According to r2SCAN, a freestanding sheet of MoReS$_4$ has a unit-cell parameter b of 5.569 Å and a ⟨d$_{NN}$⟩ of 2.386 Å.

Experimentally, SbF3 (Ama2) has a = 7.26, b = 7.46, c = 4.95 Å (single crystal, single-crystal diffraction, on the paper's own axes). According to rev-vdW-DF2, orthorhombic antimony(III) fluoride (Ama2, No. 40) (remark: doubtful) has a unit-cell parameter b of 7.365 Å and a c-axis length of 4.823 Å.

According to r2SCAN, monoclinic AgCuS$_2$ (P2$_1$/c, No. 14) (remark: doubtful: two programs disagree under PBEsol) has a unit-cell parameter b of 4.145 Å.

According to rVV10, triclinic C$_{17}$H$_{13}$F$_3$O$_5$S (P-1, No. 2) (under 0.5 GPa) has a unit-cell parameter b of 9.191 Å, a c-axis length of 10.99 Å, a mass per unit volume of 1.689 g/cm^3, a ⟨d$_{NN}$⟩ of 1.221 Å, a minimum first-shell coordination distance d$_{min}$ of O of 1.366 Å and a maximum first-shell O–neighbour separation r$_{max}$ of 1.610 Å.

At the r2SCAN level, orthorhombic Sr$_2$Mg$_2$SiGe (Pmc2$_1$, No. 26) (remark: doubtful: two programs disagree under PBEsol) shows a unit-cell parameter b of 8.492 Å.

At the r2SCAN+D3(BJ) level, orthorhombic trifluorochlorosilane (Cmc2$_1$, No. 36) (under 3 GPa) shows a unit-cell parameter b of 9.682 Å, a c-axis length of 4.561 Å, a mass per unit volume of 2.693 g/cm^3, a ⟨d$_{NN}$⟩ of 1.647 Å and a ⟨d⟩ from the Si site to its 3 NNs of 1.565 Å.

As measured, V2MoO8 (Cmm2) has a = 3.62, b = 19.4, c = 4.13 Å (diffraction, on the paper's own axes). According to r2SCAN, orthorhombic V$_2$MoO$_8$ (Cmm2, No. 35) (+1.5% strain applied along the [100] axis) (remark: doubtful) has a unit-cell parameter b of 19.13 Å, a c-axis length of 4.042 Å and a minimum first-shell coordination distance d$_{min}$ of Mo of 1.704 Å.

In the lab, HBr (Cmc21) shows a = 6.12, b = 5.44, c = 5.614 Å (diffraction, on the paper's own axes). In the lab, unstrained HBr (cubic, Fm-3m) shows a density of 2.78 g/cm³ (100 K). According to r2SCAN+D3(BJ), HBr phase III (Cmc21) (+1.2% biaxial strain in the (001) plane) has a unit-cell parameter b of 5.307 Å, a mass per unit volume of 3.013 g/cm^3, a ⟨d$_{NN}$⟩ of 1.450 Å, a minimum first-shell coordination distance d$_{min}$ of Br of 1.450 Å, a maximum first-shell Br–neighbour separation r$_{max}$ of 1.450 Å and a strain perpendicular to the (001) plane of -0.862 %.

At the r2SCAN level, VAu4 (C2/m) (+3% biaxial strain in the (100) plane) shows a unit-cell parameter b of 4.111 Å and a mass per unit volume of 16.06 g/cm^3.

According to r2SCAN, orthorhombic Sr$_2$PdAuIn$_4$ (Amm2, No. 38) has a unit-cell parameter b of 4.589 Å, a mass per unit volume of 7.711 g/cm^3 and a ⟨d$_{NN}$⟩ of 2.901 Å.